First-principles data

neodymium ditelluride (space group P4/nmm); vdW-DF3-opt2; E_f -1.30 eV per atom
xenotime holmium phosphate; PBE0; K0 152 GPa; vs experimental value: bulk modulus 152 GPa (zircon, single crystal, 300 K, high-pressure single-crystal XRD)
β-beryllium iodide; RPBE (remark: it relaxed far from the starting structure); calculated band gap 4.14 eV
PbFeO(BO3) (space group Pnma); revPBE, Reuss's bound, as under hydrostatic pressure; K0 29 GPa
rock-salt YbSe (space group Fm-3m); LAK; cell volume per atom 25.8 Å³ per atom; vs experimental value: volume 26.09 Å³/atom (diffraction)
strontium lithium nitridoaluminate (space group P-1); LDA; cell volume per atom 11.1 Å³ per atom
dolomite calcium magnesium carbonate (space group R-3); PET-OMat, Reuss's bound at 300 K, on a structure that the potential relaxed and DFT didn't; K0 82 GPa; vs experimental value: bulk modulus 94.8 GPa (trigonal, 298 K, adiabatic, Hill average from measured single-crystal stiffnesses, ultrasonic pulse)
CdI2-type germanium diiodide (space group P-3m1); HSE06; cell volume per atom 40.6 Å³ per atom; vs experimental value: GeI2 (P-6m2): volume 32.94 Å³/atom (diffraction)